First-principles data

Within WC, the (110) surface of InSn in I41/amd (8.6 Å film) (remark: doubtful) is found to have a DOS within ~0.2 eV of EF of 0.510 states/eV per atom.

Within PBEsol+D3, the (001) face of silver sulphide (Ag₂S) in P2₁2₁2₁, no. 19 (10.6 Å thick film) is found to have a theoretical electronic band gap of 0.28 eV. When bulk Ag2S (α, P21/c) is measured, the band gap is 0.9 eV (bulk, approximate value).

Within DFT-PBEsol, BiRaO₂I(100) in Cmcm, no. 63 (12.3 Å thick film) is found to have a specific surface energy of 0.80 J/m^2.

Within hybrid DFT (HSE06), ZnRh₃Cr₂ in P4/mmm, no. 123 is found to have a DOS within ~0.2 eV of EF of 0.467 states/eV per atom, an electron spin polarization in an energy window around EF of 45.70 % and a largest atomic spin magnetic moment of 3.063 Bohr magnetons.

Within HISS, the (10-10) face of hafnium nitride (HfN) in P6₃/mmc, no. 194 (8.1 Å thick film) (remark: doubtful) is found to have a DOS within ~0.2 eV of EF of 0.250 states/eV per atom.

Within MACE-MPA-0 (machine-learned potential), PdAuAl4 in P4/mmm is found to have a formation energy of -0.54 eV/atom.

Within DFT-PBEsol, SnRu₅Sc₆ in Immm, no. 71 is found to have a mean atomic volume of 16.7 Å3/atom.

Within DFT-PBEsol, Te_Cu in chalcopyrite CuBS₂ (1 out of 8) (remark: doubtful) is found to have a theoretical largest eigenvalue gap in the neighborhood of the Fermi level of 0.403 eV. As measured, undoped CuBS2 (I-42d) has a band gap of 3.61 eV (powder, UV-Vis diffuse reflectance).